Within G0W0 from r2SCAN (with r2SCAN's spin-orbit coupling added), Al4HfS8 (space group P2/m) is found to have a theoretical min. direct gap (G0W0, incl. SOC) of 1.86 eV and a theoretical difference between the direct and fundamental band gaps (G0W0+SOC) of 0.00 eV.
TaNb8Te (space group P21/c) was studied in DFT-r2SCAN, where its average volume per atom equals 20.2 Å3/atom.
Within DFT-r2SCAN, the (011) Ti₃GaN surface (space group Cmcm, no. 63) is found to have a workfunction of 3.82 eV.
monoclinic ferroelectric Sn₂P₂S₆ was studied in DFT-HSE06, where its theoretical smallest valence-to-conduction band separation at the same k-point equals 2.73 eV and its theoretical SOC-corrected band gap equals 2.54 eV.
Gd₁₆MnSi₇O₄₀ (space group P1, no. 1) was studied in DFT-r2SCAN, where its shear modulus equals 55 GPa and its Young's modulus equals 145 GPa.
LaY(BO₃)₂ (space group R-3, no. 148) was studied in PBEsol ΔSCF, scaled to measurement, where its predicted lowest Ce³⁺ 4f → 5d excitation energy equals 3.78 eV.
Within DFT-r2SCAN, Ac₃O₄ (space group P-3m1, no. 164) (remark: the magnetic order is undecided) is found to have a maximum magnetic moment on an individual atom of 0.28 μB, a J_s of 0.00 T, an unsigned degree of spin polarisation at E_F of 0.00 % and a magnetic energy difference ΔE = E_other − E_FM (lowest-energy other order) of -2 meV per magnetic atom.
Within band alignment in G0W0 (on r2SCAN's bands), the (001) surface of RbLiO (space group P4/nmm) is found to have an ionisation energy of the most stable surface (G₀W₀) of 2.71 eV and an E_vac − E_CBM (G_0W_0) of -1.76 eV.
Within HISS, CdIn₂GeP₄ (space group I-4, no. 82) is found to have a theoretical E_g (HISS) of 1.64 eV and a theoretical difference between the lowest direct and fundamental band gaps (E_dir − E_g) in HISS of 0.00 eV.
the (0001) Sc₁₅VRu₈OsPt₇ surface (space group R3m, no. 160) was studied in DFT-PBEsol, where its surface energy σ equals 2.08 J m⁻².
Within DFT-r2SCAN, WCoSi (space group Ama2, no. 40) is found to have an average volume per atom of 12.0 Å3/atom.
Within DFT-r2SCAN, the (210) LiB₃N surface (space group P2₁/c, no. 14) is found to have a surface energy σ of 1.71 J m⁻².
K₃Zn₂(OH)₂F₅ (space group C2, no. 5) was studied in DFT-HSE06, where its theoretical energy gap equals 5.86 eV.
Within DFT-r2SCAN, the (10-1) Sm₄RhSn₄ surface (space group C2/m, no. 12) is found to have a workfunction of 2.86 eV.
Within DFT-r2SCAN, the (211) Zn₂PdO₄ surface (space group P4₁22, no. 91) (remark: may be polar) is found to have a surface energy σ of 1.58 J m⁻².
CuHgBe₂InTe₅ (space group P1, no. 1) was studied in DFT-HSE06, where its magnetic moment equals 0.00 Bohr magnetons per atom.
Y₃SbTe₆ (space group C2/m, no. 12) was studied in DFT-HSE06, where its theoretical energy gap equals 1.76 eV.
Within r2SCAN+U, Mg₁₇Ni₁₈RhO₃₆ (space group P-1, no. 2) is found to have a magnetic moment of 0.00 Bohr magnetons per atom.
CsTlI₄ (space group P2₁/c, no. 14) was studied in DFT-HSE06, where its theoretical energy gap equals 1.98 eV.
Within r2SCAN+rVV10, K5SbH3I (space group P4mm) is found to have a mass per unit volume of 2.50 g/cc and an energy above the lowest-energy combination of other phases of 32 meV/atom.
Within DFT-r2SCAN, the (201) CaAlRhO₄ surface (space group Pnma, no. 62) is found to have a surface energy σ of 1.77 J m⁻².
Within DFT-HSE06, CaLa₂S₄ (space group I-42d, no. 122) is found to have a theoretical smallest valence-to-conduction band separation at the same k-point of 3.10 eV and a theoretical SOC-corrected band gap of 3.03 eV. Experimentally, CaLa2S4 (Th3P4 type, I-43d) has a band gap of 2.7 eV (powder).
L12 ScAl3 (space group Pm-3m) was studied in r2SCAN, from the Fermi surface, where its mean plasma frequency equals 5.94 eV.
the (001) BaCuN surface (space group C2/c, no. 15) was studied in r2SCAN+rVV10, where its surface energy σ equals 0.82 J m⁻².